Computed values

formula & symmetry & case & theory & result & experiment \\
\hline
MoFeAl & No. 107 & - & MACE-MPA-0 (machine-learned potential) & heat of formation -0.19 eV atom⁻¹ & - \\
rutile (TiO2) & - & (0 0 1) surface, t_film = 14.6 Å & DFT (PBE) & ionization energy 5.96 eV & ionisation energy = 7.36 eV (single crystal, (001) face, photoelectron spectroscopy) \\
InNbO4 & P2/c & (001) surface, 10.3 Å film & HSE03 & ionization energy 7.65 eV & - \\
AlB2-type TaB2 & No. 191 & neutral B self-interstitial, simulation box of 24 atoms & DFT (PBEsol) & density of states N(E) averaged over approximately E_F ± 0.4 eV 0.263 states/eV per atom & - \\